Computed values

Crystal & Space group & Functional & Result & experiment \\
\hline
Sr3ZnNiO6 & R-3c & r2SCAN+U & mean net atomic charge of Sr from Bader analysis 1.59 e; mean net atomic charge of Zn from Bader analysis 1.27 e; mean net atomic charge of Ni from Bader analysis 1.48 e; mean net atomic charge of O from Bader analysis -1.25 e & - \\
monoclinic In2Te5 (indium telluride) & C2/m & r2SCAN+rVV10 & indium 5s occupation number per atom 1.1; barycentre of the filled part of the In 5s band referenced to the valence band edge Ev -5.87 eV; indium 5p occupation number per atom 1.7; tellurium 5s occupation number per atom 1.8; barycentre of the filled part of the Te 5s band referenced to the valence band edge Ev -10.77 eV; tellurium 5p occupation number per atom 4.2 & - \\
hexagonal ZrAuGa intermetallic & P6_3mc & DFT (r2SCAN) & modulus of elasticity in shear 66.7 GPa; tensile modulus 171 GPa; lateral contraction ratio ν 0.28; D_calc 10.7 g/cm³; bulk modulus −V(∂P/∂V) 129 GPa; universal anisotropy index A^U 0.13 & - \\
tetragonal YMg4Au5 intermetallic & P4/mmm & DFT (r2SCAN) & unscreened Drude plasma energy 6.91 eV; smallest principal Drude plasma energy ħω_p 6.46 eV; localized surface plasmon resonance quality factor −ε1/ε2 at 633 nm 1.1; total solar absorptance of an opaque surface 20 %; daylight transmission at 10 nm thickness 26 %; hyperbolic spectral bandwidth Δ(ħω) 0.00 eV & - \\
monoclinic La4RhSn intermetallic & P2_1/m & DFT (r2SCAN) & net magnetization 0.00 μ_B/atom & - \\
rhombohedral CsAgRu2O8 (cesium silver ruthenium oxide) & R-3 & DFT (r2SCAN) & partial DOS of Ag 4d states at EF per eV and Ag atom 0.14; partial DOS of Ru 4d states at EF per eV and Ru atom 1.00; partial DOS of O 2p states at EF per eV and O atom 0.40 & - \\
tetragonal CaMgCuGe2 (calcium magnesium copper germanide) & I-4m2 & DFT (r2SCAN) & average Bader volume per Ca atom 14.3 Å³; average Bader volume per Mg atom 6.1 Å³; average Bader volume per Cu atom 18.6 Å³; average Bader volume per Ge atom 28.7 Å³ & - \\
Sc6CSe3 & P21/c & DFT (r2SCAN) & nearest-neighbour bond length d(Sc–C) 2.25 angstrom; nearest-neighbour bond length d(Sc–Se) 2.64 angstrom & - \\
hexagonal Ti4C2PS & P-6m2 & DFT (r2SCAN) & reflectivity for light of wavelength 450 nm 43 %; reflectivity for light of wavelength 550 nm 45 %; reflectivity for light of wavelength 633 nm 50 %; reflectivity for light of wavelength 650 nm 49 % & - \\
Mn5Ge2 & Ibam & DFT (r2SCAN) & cell volume per atom 14.6 Å³/atom & - \\
SrAu3In6 & P21/m & DFT (r2SCAN) & intraband plasma frequency 4.24 eV; root mean square (RMS) electron velocity on the Fermi surface 6.38 ×10⁵ m/s; ρλ 18.9 ×10⁻¹⁶ Ω m²; ωp,min 3.21 eV; maximum Drude plasma frequency 5.59 eV; resistivity × MFP along the best axis 11.2 ×10⁻¹⁶ Ω m² & - \\
monoclinic Cu2AgZn2 intermetallic & C2/m & DFT (r2SCAN) & mean net atomic charge of Cu from Bader analysis -0.07 e; mean net atomic charge of Ag from Bader analysis -0.31 e; mean net atomic charge of Zn from Bader analysis 0.23 e & - \\
orthorhombic PrAsS & Pnma & DFT (r2SCAN) & reflectivity for light of wavelength 450 nm 38 %; reflectivity for light of wavelength 550 nm 41 %; reflectivity for light of wavelength 633 nm 39 %; reflectivity for light of wavelength 650 nm 39 % & - \\
orthorhombic YRhCu intermetallic & Cmcm & DFT (r2SCAN) & avg. Im ε_inter for λ from 800 to 2500 nm 26 & - \\
monoclinic YFe2Br8 (yttrium iron bromide) & Cm & r2SCAN+U+rVV10 shifted to the HSE06 gap & refractive index at 589 nm at 32° to the c axis 2.03; refractive index along the b axis at 589 nm 2.11; refractive index at 589 nm in a direction 35° from the a axis 2.16 & - \\
orthorhombic ZrTaNb intermetallic & Imma & DFT (r2SCAN) & interband part of Im ε(ω) at a photon energy of 3 eV 20; interband part of Im ε(ω) at a photon energy of 5 eV 11 & - \\
cubic PdInSb (palladium indium antimonide) & F-43m & DFT (r2SCAN) & C11 120 GPa; C12 77.0 GPa; C44 25.1 GPa & - \\
tetragonal Fe4IrGa intermetallic & P4/mmm & DFT (r2SCAN) & reflectivity for light of wavelength 450 nm 55 %; reflectivity for light of wavelength 550 nm 55 %; reflectivity for light of wavelength 633 nm 57 %; reflectivity for light of wavelength 650 nm 57 % & - \\
tetragonal NdCo2B2 (neodymium cobalt boride) & I4/mmm & DFT (r2SCAN) & density of states at the Fermi energy 0.36 per eV per atom & - \\
rhombohedral Y3MoO6 (yttrium molybdenum oxide) & R-3 & r2SCAN+U shifted to the HSE06 gap & photon energy at which the direct absorption coefficient reaches 1 μm⁻¹ 3.60 eV; computed absorption onset relative to the band gap 0.34 eV; photon energy at which the direct absorption coefficient reaches 10 μm⁻¹ 5.65 eV; coefficient of direct absorption for 589 nm light 0.00 per μm; η_max of an ideal 0.5 μm thick solar cell (direct transitions only) 0.7 % & - \\
NiAs-type CrSb & - & DFT (r2SCAN) & partial DOS of Cr 3d states at EF per eV and Cr atom 0.52; partial DOS of Sb 5s states at EF per eV and Sb atom 0.051; partial DOS of Sb 5p states at EF per eV and Sb atom 0.19 & - \\
fluorite-type AuAl2 & - & DFT (r2SCAN) & partial DOS of Au 5d states at EF per eV and Au atom 0.052; partial DOS of Al 3p states at EF per eV and Al atom 0.33 & - \\
orthorhombic IrZnGa2 intermetallic & Cmcm & DFT (r2SCAN) & computed energy gap 0.00 eV & - \\
tetragonal Ba4In2F (barium indium fluoride) & I4/mmm & DFT (r2SCAN) & modulus of elasticity in shear 10.4 GPa; tensile modulus 27.1 GPa; lateral contraction ratio ν 0.31; D_calc 4.78 g/cm³; bulk modulus −V(∂P/∂V) 23.4 GPa; universal anisotropy index A^U 0.33 & - \\
Cs5Sb8 & P21/c & r2SCAN+rVV10 & cell volume per atom 43.8 Å³/atom & volume = 43.21 Å³/atom (diffraction) \\
tetragonal Hf2MnCo2Al5 intermetallic & P4/mbm & DFT (r2SCAN) & magnitude of the spin contribution to the manganese magnetic moment in the presence of SOC 3.63 μ_B & - \\
monoclinic HfTaNb4 intermetallic & C2/m & DFT (r2SCAN) & 400–700 nm absorption cross section per volume of a sphere in water in the small-particle limit 16 μm²/μm³; 700–1350 nm absorption cross section per volume of a sphere in water in the small-particle limit 3.7 μm²/μm³ & - \\
orthorhombic Ba4B11O20F & Cmc2_1 & DFT (r2SCAN) & D_calc 3.83 g/cm³ & - \\
Ca2ScNpN4 & P2/m & hybrid DFT (HSE06) & computed energy gap 1.69 eV & - \\
monoclinic MnNbVO6 (manganese niobium vanadium oxide) & P2_1/m & r2SCAN+U & nearest-neighbour bond length d(V–O) 1.66 angstrom; nearest-neighbour bond length d(Nb–O) 1.81 angstrom; nearest-neighbour bond length d(Mn–O) 2.04 angstrom & - \\
Tb(NO3)3 & P21/c & r2SCAN+rVV10 & terbium 5d occupation number per atom 1.2; barycentre of the filled part of the Tb 5d band referenced to the valence band edge Ev -4.18 eV; nitrogen 2p occupation number per atom 1.8; barycentre of the filled part of the N 2p band referenced to the valence band edge Ev -7.56 eV; oxygen 2p occupation number per atom 4.4; barycentre of the filled part of the O 2p band referenced to the valence band edge Ev -3.00 eV & - \\
monoclinic C7H7Br & P2_1 & r2SCAN+rVV10 & formation energy per atom -0.04 eV/atom & - \\